Formula & Symmetry & Functional & Result & observed \\
\hline
Cu9Ti2O6(B2O5)2(BO3)2 & P-1 & r²SCAN+U & volume 10.9 Å³/atom & volume 10.87 Å³/atom (diffraction) \\
Tl₂SrBr₄ & C2/m & r²SCAN+rVV10 & electrons per atom (filled shells, Tl 6s) 1.9; band centre from the valence band top (filled shells, Tl 6s) -3.28 eV; electrons per atom (filled shells, Tl 6p) 0.8; electrons per atom (filled shells, Br 4p) 5.6; band centre from the valence band top (filled shells, Br 4p) -1.26 eV & - \\